When Cr$_{3}$LuBa$_{2}$O$_{8}$ [P4/mmm] is calculated with DFT (r2SCAN), the maximum site-projected spin moment is 2.730 Bohr magnetons.
When Ga$_{3}$InN$_{4}$ [Pm] is calculated with PET-MAD-S 1.6 (machine-learned potential), the formation energy from the elements is -0.49 eV atom⁻¹.
We ran DFT-LDA on Y3In2Al2GaN8 [Cm] (-1.2% uniaxial strain along [100]) and found that its calculated E$_{gap}$ is 1.22 eV.
We ran DFT-LDA on BAs (boron monoarsenide) [P6$_{3}$/mmc] ((0001) in-plane biaxial strain of -1%) and found that its average volume per atom is 17.1 Å^3/atom. As measured, unstrained BAs (F-43m) has a volume of 13.63 Å³/atom (diffraction).
We ran DFT (PBEsol) on Al$_{2}$Ru [I4/mmm] (at 12 gigapascals) and found that its minimum optical phonon frequency ω$_{min}$ at the Γ point (imaginary modes negative) is 291.1 cm^-1.
When BaSrTi$_{2}$O$_{6}$ (BST 50/50) [Amm2] ((001) in-plane biaxial strain of +1.5%) is calculated with DFT (PBE), the calculated minimum direct band gap is 2.447 eV. In experiments on BaSrTi2O6 (alloy, Pm-3m), the smallest direct gap is 3.96 eV (film, optical transmittance).
We ran DFT-LDA on Sn2SSe [R-3m] and found that its formation energy from the elements is -0.43 eV atom⁻¹.
We ran r2SCAN+rVV10 on ZrTaN$_{2}$ [P3m1] and found that its average DOS within approximately ±0.2 eV of the Fermi level is 0.677 states/eV per atom and its average Fermi velocity is 3.012 10⁵ m/s.
We ran DFT (PBE) on Sr2NCl [R-3m] (-3% biaxial strain in the (0001) plane) and found that its cell parameter a is 3.797 Å, its cell length c is 21.70 Å, its theoretical density is 4.131 g/cc, its mean nearest-neighbour distance is 2.725 Å, its shortest N–neighbor distance in the first coordination shell is 2.588 Å and its largest N–ligand distance in the first coordination shell is 2.588 Å. Experiment gives unstrained Sr2NCl (R-3m) a = 3.889, c = 20.898 Å (diffraction).
We ran DFT (PBE) on GaMnSe$_{2}$I [P2/m] and found that its net spin moment is 0.00 μB/atom.
We ran PET-OMat-S (machine-learned potential) on RuFe [Pm$\bar{3}$m] (remark: not the ground state) and found that its longitudinal acoustic velocity (polycrystalline average) is 5.507 km/s, its shear sound speed (polycrystalline) is 3.014 km/s and its elastic Debye temperature θ$_{D}$ is 426.0 K.
When Zr$_{3}$HfSe$_{8}$ [Amm2] is calculated with SevenNet-l3i5 (machine-learned potential) (remark: doubtful: it relaxed to a cell whose proportions differ from the given one's by over 8%), the formation energy from the elements is -1.10 eV atom⁻¹.
When Cd4Zn4S3Te5 [P3m1] is calculated with MACE-MPA-0 (machine-learned potential) (remark: without LO-TO splitting), the top zone-centre optical mode is 279 cm^-1.
We ran DFT (PBE) on cubic strontium titanium trioxide and found that its average volume per atom is 12.2 Å^3/atom. Experimentally, it has a volume of 11.85 Å³/atom (diffraction).
We ran rev-vdW-DF2 on HfSi2C3 [P3m1] and found that its average DOS within approximately ±0.2 eV of the Fermi level is 0.239 states/eV per atom.
We ran DFT (PBEsol) on Al$_{6}$Ir$_{2}$Pt [Pmmm] ((001) in-plane biaxial strain of +1%) and found that its cell parameter a is 2.833 Å, its lattice constant b is 4.308 Å, its cell length c is 12.76 Å, its theoretical density is 7.905 g/cc, its mean nearest-neighbour distance is 2.557 Å and its shortest Pt–neighbor distance in the first coordination shell is 2.578 Å.